Computed values

1. AlVAs2I2 [Cm, No. 8], -1.5% uniaxial strain along [010]: LDA electronic density of states near the Fermi level (within about 0.2 eV) 0.517 states/eV per atom, largest local spin magnetic moment μ_spin 0.000 μ_B
2. rutile MnO2: MACE-MPA-0 (machine-learned potential) volume 10 Å³ per atom; vs experiment: volume = 9.24 Å³/atom (diffraction)
3. Ta2Nb2AsP3 [C2], +2% uniaxial strain along [100]: PET-OMat-S (machine-learned potential) E_strained − E_unstrained 7.065 meV atom⁻¹, σ (uniaxial, tension positive) 6.720 GPa
4. Pb2AlTaO6 [P4/mmm]: LDA calculated bandgap energy 1.3 eV
5. Co4InTl [P-6m2]: LDA net magnetic moment μ 0.6 μ_B/atom
6. SrTiPt2Ga2 [Imm2]: PBEsol electronic density of states near the Fermi level (within about 0.2 eV) 0.672 states/eV per atom
7. CrFeI4 [Cm]: LAK (remark: doubtful: it includes the strain energy of another functional's geometry) formation energy -0.6 eV per atom
8. BaLaBiCl8 [C2, No. 5], +2% uniaxial strain along [010]: PBEsol volume 26 Å³ per atom
9. Na2AlGaSe2Te2, sheet: PBEsol electron work function 3.8 eV
10. VS2, two-dimensional crystal: r²SCAN largest local spin magnetic moment μ_spin 1.188 μ_B
11. VSe [Cmcm, No. 63]: PBEsol unit cell dimension a 3.781 angstrom, cell length b 5.963 angstrom, lattice constant c 5.935 angstrom, calculated density 6.448 g/cm^3, mean nearest-neighbour distance 2.552 angstrom, minimum first-shell coordination distance d_min of V 2.552 angstrom
12. ordered GaSe0.75S0.25, two-dimensional crystal, +0.5% biaxial strain in its plane: SCAN calculated bandgap energy 2.5 eV
13. ZrAl [Pm-3m, No. 221]: PBEsol volume 19 Å³ per atom
14. hcp Rh [P6_3/mmc, No. 194], +2.4% uniaxial strain along [11-20]: PBE lowest ω_opt(Γ) (< 0 if imaginary) 146.2 cm-1
15. TiWO5 [I4mm, No. 107]: r²SCAN calculated bandgap energy 1.1 eV
16. Be2Ge [Fm-3m, No. 225], +0.75% biaxial strain in the (110) plane: MACE-MPA-0 (machine-learned potential) E_strained − E_unstrained 0.835 meV atom⁻¹, ⟨σ∥⟩ (tension positive) 1.381 GPa